Calculations on cubic HfO2 with revPBE yield an atomic volume of 11.2 Å³ per atom. Experimentally, it has a volume of 11.15 Å³/atom (diffraction).
With PET-OMat-S (machine-learned potential), we obtain for CoNi4Si10 (Immm) a bulk modulus K of 144 GPa.
Calculations on trigonal BaSi2 (P-3m1) (at 1 GPa) with PBEsol yield a DOS near EF (about ±0.2 eV) of 0.378 states/eV per atom.
With PBEsol, we obtain for SnGe2WO8 (Cmm2) an atomic volume of 10.8 Å³ per atom.
With PBEsol, we obtain for Sr2SnFeO6 (Fm-3m) a formation energy from the elements of -2.15 eV atom⁻¹.
With optB88-vdW, we obtain for ReMoS2Se2 (P3m1) a DOS near EF (about ±0.4 eV) of 0.406 states/eV per atom.
With PBEsol, we obtain for La2TiAl3O9 (Cmmm) (at 3 GPa) a computed band gap Eg of 0.00 eV.
Calculations on FeSbAs (Pmn2_1) with PBE yield an atomic volume of 17.7 Å³ per atom.
Calculations on ZnO (+0.5% uniaxial strain along [11-20]) with PBE0@PBE yield a computed smallest valence-to-conduction band gap at the same k-point of 3.277 eV. As measured, unstrained ZnO (P63mc) has a band gap of 3.4 eV.
Calculations on CaAu2Cd (Fm-3m) (on the lattice of CaPd2Cd) with PBEsol yield a mean nearest-neighbour (NN) spacing of 2.878 Å and an average distance from the Au site to its 8 nearest neighbors of 2.878 Å.
Calculations on AlAg3 (Pm-3m) with EAM (force field) (remark: without LO-TO splitting) yield a top zone-centre optical mode of 232 1/cm.
Calculations on Sn3CGe2 (P3m1) with PBE yield a formation energy from the elements of 0.48 eV atom⁻¹.